DFT results

r2SCAN+rVV10 predicts that MgHg3O4 (C2) has a volume per atom of 14.2 Å^3/atom.

r2SCAN+rVV10 predicts that Zr2SiSe6 (P21/c) has a volume per atom of 26.0 Å^3/atom.

r²SCAN predicts that Fe₂IrBe (P4₂/mmc, tetragonal) has a volume per atom of 11.7 Å^3/atom.

r2SCAN+rVV10 predicts that MgWMo₂Se₆ (P-1, triclinic) (spin-paired calculation) has a volume per atom of 20.3 Å^3/atom.

Measurements on VMn (Pm-3m) find a volume of 12.19 Å³/atom (diffraction). OFR2 predicts that B2 VMn has a volume per atom of 11.5 Å^3/atom.

r2SCAN+rVV10 gives Ca₆MnBi₃N₂ (I4/mmm, tetragonal) a volume per atom of 24.1 Å^3/atom.

r²SCAN predicts that ScRuSi (P-62m, hexagonal) has a volume per atom of 15.3 Å^3/atom.

r2SCAN+rVV10 gives PtTiF₇ (P-1, triclinic) a volume per atom of 13.8 Å^3/atom.

r²SCAN predicts that CuZn₃O₃ (P3m1, trigonal) has a volume per atom of 12.2 Å^3/atom.

r²SCAN gives BaYCuO₃ (Pnma, orthorhombic) a volume per atom of 16.7 Å^3/atom.

r2SCAN+rVV10 gives BiFeMoSbO₇ (Cc, monoclinic) a volume per atom of 13.2 Å^3/atom.

r2SCAN+rVV10 gives Bi₂SiTe₅ (P1, triclinic) a volume per atom of 34.1 Å^3/atom.

r2SCAN+U gives SrBiCoSbO6 (P21) a volume per atom of 12.9 Å^3/atom.

r2SCAN+rVV10 gives YMoSe3 (P-1) a volume per atom of 22.9 Å^3/atom.

r²SCAN predicts that TaGaC (P-3m1) has a volume per atom of 14.1 Å^3/atom.

HSE predicts that LiCu₃Mn₅O₁₂ (I2₁2₁2₁, orthorhombic) has a volume per atom of 9.9 Å^3/atom.